According to DFT-r2SCAN, SrO2 (space group Pnma) (+1.6% biaxial strain in the (001) plane) has an onset of strong absorption (10 per μm) of 6.501 eV, a reflectance at 589 nm of 6.931 %, a refractive index at 589 nm of 1.715, an extinction coefficient at 589 nm of 0.000, a refractive index at 193 nm of 1.957 and an extinction coefficient at 193 nm of 0.141.
According to DFT-PBEsol, Cu₂HfP₂ (space group No. 164) (-1.5% equibiaxial strain in (0001)) has a density of states within about 0.2 eV of the Fermi level of 0.140 states/eV per atom, an energy relative to the unstrained cell of 5.958 meV/atom and a mean in-plane stress, positive in tension of -4.348 GPa.
At the DFT-PBEsol level, Mn2Ge (space group P63/mmc) (-2% uniaxial strain along [0001]) shows a magnetic moment of 1.3 μB per atom.
At the DFT-r2SCAN level, CaGaP₂O₈ (space group No. 12) shows a reflectance at 589 nm of 3.030 %, a refractive index at 589 nm of 1.365, an extinction coefficient at 589 nm of 0.194, a refractive index at 193 nm of 1.800 and an extinction coefficient at 193 nm of 0.003.
At the DFT-HSE06 level, Zr₈W (space group No. 139) (-0.5% equibiaxial strain in (001)) shows a theoretical band gap of 0.0 eV.
At the MACE-MPA-0 (machine-learned potential) level, ordered Cd₀.₁₂₅Hg₀.₃₇₅Zn₀.₅Se (space group No. 156) (+1.6% equibiaxial strain in (101̄0)) shows an energy relative to the unstrained cell of 3.195 meV/atom and a mean in-plane stress, positive in tension of 1.182 GPa.
According to DFT-r2SCAN, In3Ga4SbAs6 (space group Cm) (+2% biaxial strain in the (001) plane, other dimensions held) has a theoretical band gap of 0.0 eV.
At the rVV10 level, C₉H₅N (space group No. 2) shows a volume of 11 Å³ per atom. In the lab, C9H5N (P-1) shows a volume of 11.28 Å³/atom (120 K, diffraction).
At the DFT-HSE06 level, a sheet of PuCl₃ shows a largest spin moment on one atom of 4.968 μB.
At the DFT-PBEsol level, Sc3PtZn2 (space group P-3m1) shows a volume of 18 Å³ per atom.
At the WC level, PtAuAs₂ (space group No. 164) shows a density of states within about 0.2 eV of the Fermi level of 0.460 states/eV per atom and a mean Fermi velocity of 5.904 10⁵ m/s.
According to DFT (LDA), MoWIr6Ge8 (space group R3) (at 16 GPa) has a density of states within about 0.4 eV of the Fermi level of 0.527 states/eV per atom.
According to rVV10, Al2P4N3As3 (space group Amm2) (on the lattice of Al2B4N3As3) has a density of states within about 0.4 eV of the Fermi level of 0.312 states/eV per atom.
At the CHGNet 0.3.0 (machine-learned potential) level, MgCd₂F₆ (space group No. 162) shows a volume of 14 Å³ per atom.
According to DFT-HSE06, Ta₃MoN₂ (space group No. 164) (P3̄m1 ordered phase, 12% dissimilar pairs) (remark: doubtful: it includes the strain energy of another functional's geometry) has an energy relative to the P3m1 order of 3.186 meV/atom.
According to LAK, CsGeF₃ (space group No. 161) has a formation energy of -2.7 eV per atom.